trigonal Zn3STe2 (space group P3m1, trigonal) | MACE-MPA-0 (machine-learned potential) | heat of formation -0.5 eV atom⁻¹
6R-tantalum disulphide | vdW-DF | density of states within about 0.4 eV of the Fermi energy 0.531 states/eV per atom
hcp Fe (space group P63/mmc) | PBEsol (remark: doubtful) | atomic volume 10 A^3/atom; vs experiment: Fe (Im-3m): volume 11.77 Å³/atom (300 K, diffraction)
tetragonal ordered Cd0.5Zn0.5Te (space group P-4m2, tetragonal), O_i (q = 0), 32-atom supercell | PBEsol0 | theoretical max. energy gap near EF 2.488 eV | theoretical gap between the highest occupied and lowest unoccupied levels 2.488 eV